Simulation summary

Pb3Sr2 in #127
functional: DFT (r2SCAN)
lattice constant a: 8.373 Å
lattice constant c: 4.983 Å
observed: a = 8.367, c = 4.883 Å (293 K, diffraction)

gaseous SeHMe, name: hydrido(methyl)selenium
functional: ωB97X-D3(BJ)
zero-point energy: 1.227 eV
lowest harmonic wavenumber: 206 cm-1
highest harmonic wavenumber: 3196 cm-1

amorphous HfO2 layer between (001)-oriented TiN electrodes with an additional 5.2 oxygen atoms per square nanometre, N atom (bonded to 5 Ti at 2.07 to 2.18 Å; 2.7 Å from the defect's centre; in the electrode's outer plane) at Ti on Hf's site (2.6 Å into the amorphous HfO2 from the electrode's outer plane) in a stack
functional: PBEsol ΔSCF on r2SCAN geometries
remark: atoms' shifts narrowly missed their lab check; one small model of the interface; the stack has a lower, rebuilt form
core-level N 1s binding-energy shift (relative to the same atom without the defect): -0.06 eV
initial-state part of the N 1s shift (relative to the same atom without the defect): -0.04 eV
final-state (screening) part of the N 1s shift (relative to the same atom without the defect): -0.02 eV

tetragonal molybdenum monoboride, r2SCAN-relaxed structure
functional: DFT (PBEsol)
product ρλ of resistivity and mean free path (constant mean free path, along a): 9.24 ×10⁻¹⁶ Ω m²
product ρλ of resistivity and mean free path (constant mean free path, along c): 13.7 ×10⁻¹⁶ Ω m²
product ρλ of resistivity and mean free path (constant mean free path, from the conductivity's mean over directions): 10.4 ×10⁻¹⁶ Ω m²

surface reaction CH2CH_ads → CH2C_ads + H_ads on single-crystal Ru(10-11)
functional: harmonic transition-state theory on rev-vdW-DF2
remark: this method missed its lab check on barriers
log10 of the forward rate constant in s⁻¹ (200 °C): 12.2
log10 of the forward rate constant in s⁻¹ (300 °C): 12.4
log10 of the forward rate constant in s⁻¹ (400 °C): 12.5
log10 of the backward rate constant in s⁻¹ (300 °C, per site at unit coverages): 5.9

orthorhombic NbSrO3, r2SCAN cell and atomic positions, with b > c > a
functional: r2SCAN + Boltzmann transport with a constant relaxation time
remark: this method missed its lab check on Hall coefficients for a constant mean free path
ordinary weak-field Hall coefficient at 295 K (negative if electron-like) (field along a): -3.03 ×10⁻¹⁰ m³/C
ordinary weak-field Hall coefficient at 295 K (negative if electron-like) (field along b): -2.93 ×10⁻¹⁰ m³/C
ordinary weak-field Hall coefficient at 295 K (negative if electron-like) (field along c): -3.00 ×10⁻¹⁰ m³/C
ordinary weak-field Hall coefficient at 295 K (negative if electron-like) (averaged over directions): -2.99 ×10⁻¹⁰ m³/C

cleavage of the Si–Ge bond by aqueous F⁻ in the SiHF2-GeH3 cluster model of SiGe, 3 additional explicit water molecules, 1 M etchant, associative mechanism
functional: DLPNO-CCSD(T)/CBS//B3LYP-D4 plus ωB97M-V/SMD solvation
remark: this method missed its lab check; the change with temperature is unreliable; ωB97M-V's barriers for Ge and SiGe are far above those from measured etch rates
log10 of the Eyring rate per bond in s⁻¹ (80 °C, 1 mol/L of etchant): 4.1

adsorbate-free Ru(0001) against model SiOCH (methylated a-SiO2, 2.8 Si-bound CH3 and 1.4 OH per square nanometre), initial uptake of (1,3-cyclohexadiene)(p-cymene)ruthenium after the inhibitor acetic acid (100 Pa; a full layer wherever it stays), precursor pressure of 10 Pa
functional: transition-state theory on r2SCAN+rVV10 (no better than guessing on published processes)
remark: this method missed its lab check on sticking probabilities; first steps on ideal surfaces, not a film's selectivity; one patch of a glass that a learned potential made; the limits are for a further step that takes 1 s or no time; the slab may have a lower form; this approach missed its lab check on selectivity; uptake on Ru(0001) is rough; uptake on SiOCH is rough
lower limit of log10 of the uptake rate on Ru(0001) over that on SiOCH (350 °C): -10.7
upper limit of log10 of the uptake rate on Ru(0001) over that on SiOCH (350 °C): -8.6

gas-phase dissociation SiMe2(tBu) → SiMe2 + tBu
functional: CCSD(T)//ωB97X-D3(BJ)
remark: not checked against measurements
bond dissociation energy at 0 K: 2.31 eV

a-In–Ga–Zn–O with cation ratio In:Ga:Zn = 2:1:2, O atom (bonded to 4 Zn; 3.86 Å from the defect) at interstitial H (charge -1; as a hydroxyl; nearest metals Zn at 2.4 Å, In at 2.5 Å, Zn at 2.7 Å, Zn at 2.7 Å and In at 2.9 Å)
functional: LAK on r2SCAN geometries
remark: such values missed their lab check; a learned potential made the glass; metals trap two of the electrons, and in HSE06 such forms are almost never as stable as charge +1; includes a lasting rearrangement of the glass
quadrupole coupling C_Q of ¹⁷O: 2.81 MHz

extra O atom at an interstitial site near the SiO2/Si3N4 interface, d = 5.5 Å from interface 1 into a-SiO2, bonding: 2 Si (q = 0), 2 Si (q = -2)
functional: TASK
remark: one site in one model; shallow levels aren't counted; the defect moves or rebonds away from this site; its depth differs with its charge
stable charge with the Fermi level at the VBM of amorphous Si3N4: 0.00 e
stable charge with the Fermi level at the CBM of amorphous Si3N4: -2 e

cubic Y2O3 in Ia-3, interstitial H next to interstitial O, in its lowest form at each charge
functional: DFT (r2SCAN)
remark: not checked against measurements
relaxation volume (charge -1, Fermi level at the valence band top): 9.4 Å³
relaxation volume (charge -1, Fermi level at the conduction band bottom): 5.1 Å³
slope of the formation energy with tensile biaxial strain in the (001) plane (charge -1, Fermi level at the valence band top, minimum over orientations): -142 meV/%
slope of the formation energy with tensile biaxial strain in the (001) plane (charge -1, Fermi level at the valence band top, maximum over orientations): -49 meV/%
slope of the formation energy with tensile strain under uniaxial stress along [110] (charge -1, Fermi level at the valence band top, minimum over orientations): -106 meV/%
slope of the formation energy with tensile strain under uniaxial stress along [110] (charge -1, Fermi level at the valence band top, maximum over orientations): -8 meV/%

3-layer WSe2 with AbA BcB CaC stacking, stacking written from the bottom layer up, anion sites capitalized
functional: DFT (LDA)
remark: not checked against measurements
valence band maximum relative to the vacuum above: -5.177 eV
conduction band minimum relative to the vacuum above: -4.082 eV

alpha-quartz silicon dioxide, (As_Si–B_Si) defect complex, most stable configuration of each charge state
functional: DFT (r2SCAN)
remark: not checked against measurements
relaxation volume (charge 0): -11.1 Å³
slope of the formation energy with tensile biaxial strain in the (001) plane (charge 0): 53 meV/%
slope of the formation energy with tensile strain under uniaxial stress along [100] (charge 0, minimum over orientations): 13 meV/%
slope of the formation energy with tensile strain under uniaxial stress along [100] (charge 0, maximum over orientations): 36 meV/%

gaseous Rh(hfac)(CO)2⁻, doublet, anion of: dicarbonyl(hexafluoroacetylacetonato)rhodium
functional: ωB97X-D3(BJ)
Rh-O distance (center to ligand): 2.025 Å
Rh-C distance (center to ligand): 1.848 Å
C-Rh-C angle: 92 degrees
smallest C-Rh-O angle: 87 degrees
largest C-Rh-O angle: 180 degrees
O-Rh-O angle: 93 degrees

acid hydrolysis of the Si-O bond in the silicon oxynitride cluster model SiF3-OSi(NH2)3 by aqueous H3O⁺, 3 additional explicit water molecules, 1 M etchant, associative mechanism
functional: ωB97M-V/SMD//B3LYP-D4
remark: this method missed its lab check; the change with temperature is unreliable
Gibbs energy barrier at 80 °C (largest rise from the reactants or any minimum reached first): 28.4 kJ/mol
log10 of the Eyring rate per bond in s⁻¹ (80 °C, 1 mol/L of etchant): 8.7
Gibbs energy barrier at 160 °C (largest rise from the reactants or any minimum reached first): 33.1 kJ/mol
log10 of the Eyring rate per bond in s⁻¹ (160 °C, 1 mol/L of etchant): 9.0